First-principles data

crystal & symmetry & system & functional & remark & result & experiment \\
\hline
GeBiSbSe$_{4}$ & I-4m2 & - & RPBE & - & formation enthalpy -0.17 eV per atom & - \\
PtS2 & P-3m1 & - & GFN1-xTB (tight binding) & without LO-TO splitting & top zone-centre optical mode 262 cm-1 & PtS2 (P-3m1): highest zone-centre phonon = 343 cm⁻¹ (film, Raman) \\
GeSi$_{2}$O$_{6}$ & C222 & -2% (100) biaxial strain & GGA-PBEsol & - & ΔE vs. the undeformed cell 6.140 meV per atom; direction-averaged in-plane stress σ$_{ip}$ (positive for tension) -3.152 GPa & - \\
WMoS$_{2}$Se$_{2}$ & - & sheet, under an in-plane biaxial strain of +0.75% & revTPSS & - & ionisation energy 5.58 eV & - \\
SnCdO$_{2}$ & P4mm & 2 GPa & vdW-DF-cx & doubtful: the average over energy may be far from the value at the Fermi level itself, and can even change the other way & density of states N(E) averaged over approximately E$_{F}$ ± 0.4 eV 0.306 states/eV per atom & - \\
Ge$_{2}$SeTe & - & sheet, under an in-plane biaxial strain of +1.5% & r2SCAN+rVV10 & - & theoretical E$_{g}$ (direct) 0.910 eV & - \\
Na2ThF6 & P-62m & - & r²SCAN & - & formation enthalpy -3.84 eV per atom & - \\
W$_{4}$PI & P4mm & - & GGA-PBE & - & theoretical energy gap 0.00 eV & - \\
ZrS$_{2}$ & P4$_{2}$/nmc & - & PBE+D2 & - & theoretical energy gap 0.79 eV & ZrS2 (P-3m1): band gap = 1.7 eV \\
RuRh & P2/m & +2.25% biaxial strain in the (010) plane & GGA-PBE & - & atomic volume 14.4 Å3/atom & - \\
cubic KPbCl$_{3}$ & - & - & MACE-MPA-0 (machine-learned potential) & - & bulk modulus K 21 GPa & - \\
WMo & P4/mmm & lattice fixed to that of WRu & PET-MAD-S 1.6 (machine-learned potential) & without LO-TO splitting & top zone-centre optical mode 256 cm-1 & - \\
BaMgBiCl & P4/nmm & - & RPBE & without LO-TO splitting & top zone-centre optical mode 297 cm-1 & - \\
GeSe & - & sheet & MACE-MPA-0 (machine-learned potential) & doubtful: it relaxed to a cell whose proportions differ from the given one's by over 8% & softest optical mode frequency at q = 0 (negative if unstable) 68.30 cm-1 & - \\
rock-salt CdS & Fm-3m & started as Pmmn & rSCAN & doubtful: it includes the strain energy of another functional's geometry & energy relative to zinc blende 90.20 meV per atom & - \\
Ga$_{3}$AlP$_{2}$Bi$_{2}$ & Amm2 & - & MACE-MPA-0 (machine-learned potential) & doubtful: it relaxed to a cell whose proportions differ from the given one's by over 8% & bulk modulus K 55 GPa & - \\
monoclinic ZrO$_{2}$ & P2$_{1}$/c & +1.5% (001) biaxial strain & BLYP & doubtful & electron effective mass 1.54 m0 & - \\
L12 Ni3Mn & Pm-3m & - & GGA-PBEsol & - & net magnetization 1.13 μ_B/atom & saturation moment per atom = 1.02 μB (atomically ordered) \\
Ba2SrHf3O9 & P4/mmm & - & SevenNet-l3i5 (machine-learned potential) & - & softest optical mode frequency at q = 0 (negative if unstable) 33.39 cm-1 & - \\
RuCoNi$_{2}$Ge$_{4}$ & Pm & +3% (001) biaxial strain & GGA-PBEsol & - & lattice parameter along the a axis 8.464 Å; length of lattice vector b 3.270 Å; unit cell dimension c 8.113 Å; mass per unit volume 8.469 g/cm^3; average nearest-neighbor distance 2.364 Å; shortest Ge nearest-neighbour distance 2.277 Å & - \\
TiSi & Cmmm & +1% uniaxial strain along [001] & GGA-PBEsol & - & lattice parameter along the a axis 3.593 Å; length of lattice vector b 4.119 Å; unit cell dimension c 3.826 Å; mass per unit volume 4.455 g/cm^3; average nearest-neighbor distance 2.624 Å; shortest Ti nearest-neighbour distance 2.624 Å & unstrained TiSi (orthorhombic, Pnma): density = 4.34 g/cm³ (printed as specific gravity) \\
CaF2-type CoSi$_{2}$ & - & (001) plane strained biaxially by +1.6%, remaining dimensions unchanged & MACE-MPA-0 (machine-learned potential) & - & softest optical mode frequency at q = 0 (negative if unstable) 290.7 cm-1 & - \\
SnGeSi & Cm & +1.6% (001) biaxial strain & MACE-MPA-0 (machine-learned potential) & - & atomic volume 26.2 Å3/atom & - \\
Pb2Sn2N3F3 & Pmmm & - & r²SCAN & - & formation enthalpy -0.69 eV per atom & - \\
Co$_{4}$InTl & P-6m2 & 2 GPa & r²SCAN & - & density of states N(E) averaged over approximately E$_{F}$ ± 0.2 eV 1.205 states/eV per atom; spin polarisation in the vicinity of the Fermi level -73.03 %; highest spin moment of any atom 1.928 μB & - \\
BiTeI & - & sheet & PBE+SOC & - & theoretical energy gap 0.86 eV & - \\
RuIrAg$_{2}$Al$_{5}$ & Pmm2 & - & PET-OMat-S (machine-learned potential) & without LO-TO splitting & top zone-centre optical mode 382 cm-1 & - \\
CaAg$_{4}$As$_{2}$ & R-3m & - & MACE-MPA-0 (machine-learned potential) & - & G$_{VRH}$ 19.27 GPa; modulus of elasticity (Hill average) 52.02 GPa; C$_{11}$ 112.6 GPa; C$_{12}$ 62.49 GPa; C$_{13}$ 31.73 GPa; C$_{33}$ 69.73 GPa & - \\
cubic InAs & F-43m & +1% (110) biaxial strain & AM05 & without LO-TO splitting & top zone-centre optical mode 208 cm-1 & unstrained InAs (F-43m): highest zone-centre phonon = 216.3 cm⁻¹ (Raman line scan) \\
Al$_{2}$NP & P3m1 & - & r2SCAN+D3(BJ) & - & formation enthalpy -0.86 eV per atom & - \\
In$_{2}$BSb$_{3}$ & P-3m1 & - & GGA-PBEsol & - & theoretical energy gap 0.00 eV & - \\
PdTe$_{2}$ & - & sheet, under an in-plane biaxial strain of +2% & r²SCAN & - & softest optical mode frequency at q = 0 (negative if unstable) 66.59 cm-1 & - \\